Calculated properties

1. orthorhombic Sb2O3 (Pccn): HSE03 calculated band gap 2.60 eV [experimental value: optical gap = 3.3 eV (orthorhombic)]
2. cubic LiZnAs (F-43m), in the unit cell of LiZnP: GW (G0W0@PBE) calculated band gap 1.37 eV [experimental value: unstrained LiZnAs (F-43m): band gap = 1.51 eV (300 K, optical absorption edge)]
3. Ga2InAlP4 (P3m1), P3m1 order with 30% unlike pairs: PBE+D4 calculated band gap 0.98 eV
4. orthorhombic ZnGeN2 (Pna21): revPBE calculated band gap 1.99 eV [experimental value: band gap = 3.4 eV (beta-NaFeO2-type orthorhombic, powder, UV-vis diffuse reflectance)]
5. orthorhombic AuCuHg2Si2 (F222), under 15 GPa: DFT-PBE calculated band gap 0.00 eV
6. tetragonal HfSiO4 (I4_1md): PBE0@PBE calculated band gap 6.04 eV [experimental value: HfSiO4 (amorphous): band gap = 6.0 eV]
7. 2H-WSe2 (P63/mmc), -2.4% uniaxial strain along [0001]: GW (G0W0@PBE) (remark: doubtful) calculated band gap 0.86 eV [experimental value: WSe2 (P63/mmc): band gap = 1.2 eV (n-type)]
8. monoclinic PtPd4CoSi3 (Pm): WC calculated band gap 0.00 eV